First-principles data

With MACE-MPA-0 (machine-learned potential), we obtain for Cd$_{3}$STe$_{2}$ (space group I$\bar{4}$m2) an elastic constant C44 of 18.66 GPa, a Poisson's ratio (Hill average) of 0.347, a longitudinal speed of sound in a polycrystal of 3.271 km/s, a transverse speed of sound in a polycrystal of 1.585 km/s and an elastic Debye temperature of 165.5 K. Calculations on GaIn$_{3}$Te$_{4}$ (space group P3m1) with PET-OMAD-S+D3(BJ) (machine-learned potential) yield a volume of 31.4 Å³/atom. With PBEsol, we obtain for zinc-blende GaN (space group F-43m) (+2% biaxial strain in the (001) plane) (remark: without LO-TO splitting) a highest zone-center phonon frequency of 526 cm-1. As measured, unstrained GaN (F-43m) has a highest zone-centre phonon of 552 cm⁻¹. With PBEsol, we obtain for ZrSiO$_{4}$ (zirconium silicate) (space group P2) a mean electron effective mass of 1.92 m_e. With GFN1-xTB (tight binding), we obtain for AsB$_{4}$P$_{2}$Sb (space group Pmm2) (under uniaxial strain of -1% in the [001] direction) a lowest optical phonon at the zone centre (negative if imaginary) of 115.9 cm⁻¹. With PBE, we obtain for theta-alumina ((001) plane strained biaxially by +4.5%, remaining dimensions unchanged) a calculated smallest direct gap of 3.773 eV. When unstrained Al2O3 (sapphire, R-3c) is measured, the band gap is 9.0 eV. With r2SCAN, we obtain for In$_{6}$Se$_{7}$ (space group P2$_{1}$/m) (under uniaxial strain of +0.8% in the [010] direction) a lattice constant a of 9.513 Å, a lattice constant b of 4.129 Å, a lattice constant c of 17.86 Å, a density of 5.988 g/cm³, a mean distance to the nearest neighbour of 2.726 Å and a shortest distance from Se to its first shell of neighbours of 2.652 Å. Measurements on In6Se7 (P21/m) find a = 9.433, b = 4.068 Å (300 K, powder X-ray diffraction, on the paper's own axes). With PBE, we obtain for a 2D slab of PtS$_{2}$Se$_{2}$Sn (under an in-plane biaxial strain of +2.4%) an ionization energy of 5.70 eV. Calculations on KFe2BiAs (space group I4mm) with MACE-MPA-0 (machine-learned potential) yield a lowest optical phonon at the zone centre (negative if imaginary) of 46.85 cm⁻¹. With LDA, we obtain for SiO2 (space group P3121) (+1.2% biaxial strain in the (0001) plane) an energy relative to the unstrained cell of 0.496 meV/atom and a mean in-plane stress, positive in tension of 0.920 GPa. Calculations on Mg2SnSiO6 (space group R3) (+3% biaxial strain in the (0001) plane, other dimensions held) with PBE (remark: without LO-TO splitting) yield a highest zone-center phonon frequency of 631 cm-1. With LDA, we obtain for HfO$_{2}$ (hafnium oxide) (space group P4$_{2}$/nmc) (remark: doubtful: it includes the strain energy of another functional's geometry) an energy relative to the P21/c structure of 38.82 meV/atom. Calculations on C$_{2}$GeMn$_{6}$Zn (space group P4/mmm) with PBE yield a density of states within about 0.2 eV of the Fermi level of 0.721 states/eV per atom, a spin polarisation near the Fermi level of -37.78 % and a largest spin moment on one atom of 1.494 μB. With SevenNet-l3i5 (machine-learned potential), we obtain for B$_{2}$CoNi (space group Pmn2$_{1}$) a formation energy of -0.33 eV/atom. With LDA, we obtain for cubic diamond (carbon) (at 3 GPa) a volume of 5.5 Å³/atom. Experimentally, C (Fd-3m) at ambient pressure has a volume of 5.67 Å³/atom (303 K, diffraction). Calculations on BCr$_{3}$Re$_{2}$ (space group P4$_{1}$32) with PBE yield a net magnetic moment of 0.00 μB/atom. Calculations on AlGa$_{3}$O$_{6}$ (space group R3) with LDA yield a volume of 9.4 Å³/atom. With LDA, we obtain for B1 scandium nitride a density of states within about 0.2 eV of the Fermi level of 0.035 states/eV per atom, a shear modulus (Hill average) of 172.1 GPa, a Young's modulus (Hill average) of 409.7 GPa, an elastic constant C11 of 445.9 GPa, an elastic constant C12 of 108.0 GPa and an elastic constant C44 of 174.2 GPa. Calculations on AgTi$_{2}$ (space group I4/mmm) (+2% isotropic strain within the (001) plane) with EAM (force field) yield an energy relative to the unstrained cell of 3.187 meV/atom and a mean in-plane stress, positive in tension of 1.278 GPa. Calculations on half-Heusler titanium cobalt antimonide with LAK yield a volume of 17.3 Å³/atom. With TPSS, we obtain for hexagonal Ni2In (space group P63/mmc) (at 2 GPa) a calculated band gap of 0.00 eV. With rev-vdW-DF2, we obtain for GeBi2Sb2Te7 (space group P3m1) (+0.5% biaxial strain in the (0001) plane) (remark: doubtful: the gap is so narrow that the bands may be inverted) a mean electron effective mass of 0.11 m_e. Calculations on Ba$_{2}$LaNbO$_{6}$ (space group C2/m) (under uniaxial strain of +3% in the [001] direction) with PBE yield a longest distance from Ba to its first shell of neighbours of 2.912 Å and a mean transverse strain of -0.944 %. Calculations on 6H-zinc sulfide with Stillinger-Weber (force field) yield a volume of 19.7 Å³/atom. In experiments on ZnS (8-layer polytype, P63mc), the volume is 19.71 Å³/atom (diffraction). Calculations on KLaRuO4 (space group I4mm) (+4.5% biaxial strain in the (001) plane, other dimensions held) with revPBE yield a calculated band gap of 0.00 eV. With PBE, we obtain for rhombohedral Bi (space group R-3m) (at 3 GPa) a volume of 34.0 Å³/atom. As measured, Bi (R-3m) at ambient pressure has a volume of 35.07 Å³/atom (78 K, diffraction). With PET-OMat-S (machine-learned potential), we obtain for Co3GeSnS2 (space group R-3m) a shear modulus (Hill average) of 60.76 GPa, a Young's modulus (Hill average) of 152.0 GPa, an elastic constant C11 of 168.5 GPa, an elastic constant C12 of 65.31 GPa, an elastic constant C13 of 64.66 GPa and an elastic constant C33 of 188.8 GPa. With SevenNet-l3i5 (machine-learned potential), we obtain for CoGe$_{4}$Ni (space group R$\bar{3}$m) (under uniaxial strain of +1% in the [0001] direction) a volume of 15.0 Å³/atom. Calculations on GeO$_{8}$SiSn$_{2}$ (space group Cmm2) with PBEsol yield a formation energy of -1.97 eV/atom. Calculations on C14 CaMg$_{2}$ with r2SCAN yield a volume of 28.2 Å³/atom. When it is measured, the volume is 28.74 Å³/atom (293 K, diffraction). With PBE, we obtain for Zr2N2S (space group P-3m1) (+2.4% biaxial strain in the (11-20) plane) a volume of 15.2 Å³/atom. Experiment gives unstrained Zr2N2S (P-3m1) a volume of 14.43 Å³/atom (diffraction). With PBE+D3(BJ), we obtain for AgBiH$_{4}$O$_{4}$ (space group P2/m) a calculated smallest direct gap of 1.112 eV.